DFT results

Within rigid-ion Morse (force field), O3SiZn in R32 (remark: without LO-TO splitting) is found to have an ω_max(Γ) of 920 1/cm.
Within HISS, Al4MnNi2 in R-3m is found to have a density of states N(E) averaged over approximately EF ± 0.2 eV of 0.200 states/eV per atom, a spin polarization around the Fermi energy of 37.02 % and a maximum site-projected spin moment of 3.877 μB.
Cu3As in Pm-3m was studied in hybrid DFT (HSE06) (remark: doubtful: the cell is unstable against strain in DFT), where its elastic constant C11 equals 136.2 GPa, its elastic constant C12 equals 7.17 GPa and its elastic constant C44 equals -1.79 GPa.
Within DFT (r2SCAN), L12 Co3Pt (with the lattice vectors of PtCu3) is found to have a density of states N(E) averaged over approximately EF ± 0.2 eV of 0.659 states/eV per atom, an average Fermi velocity of 4.215 10⁵ m/s, a spin polarization around the Fermi energy of -73.11 % and a maximum site-projected spin moment of 2.089 μB.
In experiments on PdSi (Pnma), a = 5.617, b = 3.391, c = 6.153 Å (diffraction, on the paper's own axes). In experiments on unstrained PdSi (Pnma), the density is 7.69 g/cm³. orthorhombic PdSi (+1.5% uniaxial strain parallel to [010]) was studied in DFT (r2SCAN), where its cell length a equals 5.556 angstrom, its unit-cell edge length b equals 3.517 angstrom, its length of lattice vector c equals 6.084 angstrom, its ρ_calc equals 7.515 g/cm3, its avg. NN distance rNN equals 2.434 angstrom and its shortest center-to-vertex distance in the Pd coordination polyhedron equals 2.434 angstrom.
CaGaLaSn in Amm2 was studied in DFT (LDA) (remark: doubtful: it includes the strain energy of another functional's geometry), where its formation enthalpy equals -0.66 eV/atom.
Within HSE12, NbPt2 in Fd-3m is found to have a lowest q = 0 optical phonon frequency ν_opt (minus sign if imaginary) of -68.90 1/cm.
Experiment gives W (Im-3m) a volume of 15.85 Å³/atom (298 K, diffraction). Within CHGNet 0.3.0 (machine-learned potential), W in I4/mmm (remark: doubtful: it relaxed to a cell whose proportions differ from the given one's by over 8%) is found to have an atomic volume of 16.4 Å3/atom.
As measured, C12H8O4S4 (C2221) has a volume of 11.22 Å³/atom (293 K, diffraction). Within SevenNet-l3i5+D3(BJ) (machine-learned potential), C12H8O4S4 in C2221 is found to have an atomic volume of 10.6 Å3/atom.
Ag2ZnSnS3Te in Cm was studied in MACE-MPA-0 (machine-learned potential), where its formation enthalpy equals -0.33 eV/atom.
Ag2CuS2 in P21/c (at 16 GPa) was studied in DFT-PBEsol, where its atomic volume equals 14.3 Å3/atom.
Within SevenNet-l3i5 (machine-learned potential), Y2Ru2Ga3 in C2/m is found to have a lowest q = 0 optical phonon frequency ν_opt (minus sign if imaginary) of 80.68 1/cm.
Within B3LYP, Ba3Hf2S7 in I4/mmm (sheared by +3.6% between the [110] and [001] axes) is found to have a calculated VBM–CBM gap of 1.93 eV.
Within SG4, Al2C3Ta5 in R-3m (remark: doubtful: it includes the strain energy of another functional's geometry) is found to have a formation enthalpy of -0.62 eV/atom.
Within DFT (LDA), AuPSeTe in R3m (remark: doubtful: it includes the strain energy of another functional's geometry) is found to have a formation enthalpy of 0.27 eV/atom.
Ba2CdB2O6 in R-3m was studied in MACE-MPA-0 (machine-learned potential), where its lowest q = 0 optical phonon frequency ν_opt (minus sign if imaginary) equals 32.30 1/cm.
In4Ni3Sn in P4mm was studied in SevenNet-0 (machine-learned potential), where its atomic volume equals 18.6 Å3/atom.
Within PET-MAD-S 1.6 (machine-learned potential), CdGa4Sb4Se in R3m (+1.6% biaxial strain in the (0001) plane) is found to have an atomic volume of 29.6 Å3/atom.
Within DFT-PBEsol, Br6CsPSn in P312 is found to have a bulk modulus of 12 GPa.
CrFrSe2 in R-3m was studied in MS2, where its atomic volume equals 26.6 Å3/atom.
Within DD-r²SCANH, Zn4SSe3 in Amm2 is found to have a calculated VBM–CBM gap of 2.81 eV.
Within DFT-PBEsol, ordered Cd0.8Zn0.2Se0.2Te0.8 in R3m is found to have a calculated Eg^dir of 0.389 eV.
Ba2PdPtSn4 in Amm2 was studied in MACE-MPA-0 (machine-learned potential), where its bulk modulus equals 42 GPa.
CdLaPb in P63mc was studied in PET-MAD-S 1.6 (machine-learned potential), where its G_VRH equals 26.37 GPa, its Young's modulus E in the Hill approximation equals 68.18 GPa, its elastic constant C11 equals 96.71 GPa, its elastic constant C12 equals 43.49 GPa, its elastic constant C13 equals 41.43 GPa and its elastic constant C33 equals 61.89 GPa.
As5B6Sb in Cm (-1% (001) biaxial strain) was studied in hybrid DFT (HSE06), where its calculated Eg^dir equals 1.834 eV, its ΔE vs. the undeformed cell equals 2.968 meV per atom and its mean in-plane stress σ∥ (positive = tensile) equals -3.329 GPa.
Within r²SCAN+rVV10, GaB4N2P3 in R3m is found to have a cell length a of 2.862 angstrom, a length of lattice vector c of 45.77 angstrom, a ρ_calc of 3.590 g/cm3 and an avg. NN distance rNN of 1.784 angstrom.
F6In2Ti in C2/m was studied in DFT-PBEsol, where its average electron effective mass equals 1.40 m0.
Within PET-OMat-S+D3(BJ) (machine-learned potential), AgAs2Rb5 in R-3m is found to have a lowest q = 0 optical phonon frequency ν_opt (minus sign if imaginary) of 35.13 1/cm.
HfIn2Rh4Si in P4/mmm was studied in DFT-PBEsol, where its density of states N(E) averaged over approximately EF ± 0.2 eV equals 0.476 states/eV per atom, its G_VRH equals 56.28 GPa, its Young's modulus E in the Hill approximation equals 154.3 GPa, its elastic constant C11 equals 242.5 GPa, its elastic constant C12 equals 178.3 GPa and its elastic constant C13 equals 171.2 GPa.
C15 PuNi2 in Fd-3m was studied in optB86b-vdW+SOC (remark: doubtful: the average over energy may be far from the value at the Fermi level itself, and can even change the other way), where its density of states N(E) averaged over approximately EF ± 0.2 eV equals 2.048 states/eV per atom.
Mg4STe3 in R3m was studied in rMS-RPBEl, where its calculated VBM–CBM gap equals 2.37 eV.
Experimentally, GeMg2O4 (Fd-3m) has a volume of 10.01 Å³/atom (diffraction). GeMg2O4 in I-42d was studied in SevenNet-l3i5 (machine-learned potential), where its atomic volume equals 12.5 Å3/atom.